- Ba2ZnSi2O7 (C2/c), Rb substituting for Ba, 25% Rb: PBEsol0 (remark: doubtful: the cell isn't fully relaxed) computed widest gap near the Fermi level 4.818 eV, computed gap between filled and empty levels 1.675 eV, net spin moment of the cell 1 μB, largest spin moment on one atom 0.497 μB
- Ta2CrS6 (C2/m), sheet, 2 layers: rVV10 density of states within about 0.2 eV of the Fermi level 0.319 states/eV per atom, spin polarisation near the Fermi level -53.02 %, largest spin moment on one atom 2.370 μB
- Yb4Bi3 (I-43d), neutral carbon at an interstitial site (C_i), periodic cell with 28 atoms: DFT (PBEsol) (remark: doubtful: the average over energy may be far from the value at the Fermi level itself, and can even change the other way) density of states within about 0.4 eV of the Fermi level 7.659 states/eV per atom
- SrFeRhAs2 (I-4m2), neutral As-on-Fe antisite, 25-atom cell: r2SCAN meta-GGA mean outward shift of the defect site's first shell of neighbours 0.367 Å, largest shift of a host atom 0.372 Å
- Y2Ir3GaSi4 (P-4m2), Al substituting for Ga, 1 in 4: r2SCAN-L (remark: doubtful: it includes the strain energy of another functional's geometry) substitution energy -0.61 eV
- Al6C3N2 (R-3m), Re substituting for Al (next to 1 N), 1 in 24: r2SCAN+D3(BJ) (remark: doubtful) net spin moment of the cell 0.492 μB
- Ru2Co2NiAl5 (R-3m), (11-20) face, film thickness 6.1 Å: SevenNet-l3i5 (machine-learned potential) surface energy 1.87 J/m2
- germanium(II) telluride (P4/m): PET-MAD-S 1.6 (machine-learned potential) volume 32.6 Å³/atom [experiment: GeTe (Fm-3m): volume 27.27 Å³/atom (diffraction)]
- Ca3Mg3In2 (P-62m): PET-OMat-S (machine-learned potential) volume 30.0 Å³/atom
- CaMgYZn (P4mm): DFT (PBEsol) (remark: without LO-TO splitting) highest zone-center phonon 208 cm-1
- CuInSiO4 (Imma), bismuth substituting for silicon (Bi_Si), substitution level 1/6: DFT (PBEsol) net spin moment of the cell 1 μB, largest spin moment on one atom 0.346 μB
- Mg5La4Y (P4/mmm), (110) face, film thickness 11.0 Å: r2SCAN+SOC work function 3.16 eV
- Pd6CuAl2 (Fmmm): LDA (VWN) density of states within about 0.2 eV of the Fermi level 0.345 states/eV per atom
- TiNb2Ge2 (P4/mbm), neutral niobium vacancy defect (Vac_Nb), periodic cell with 30 atoms: DFT-LDA density of states within about 0.4 eV of the Fermi level 0.525 states/eV per atom
- VW2Si6 (I4/mmm), (110) face, film thickness 6.7 Å: r2SCAN+SOC surface energy 2.34 J/m2
- Mg2TaN3 (C2/c), (110) surface, 5.0 Å film: r2SCAN+SOC ionization potential 4.60 eV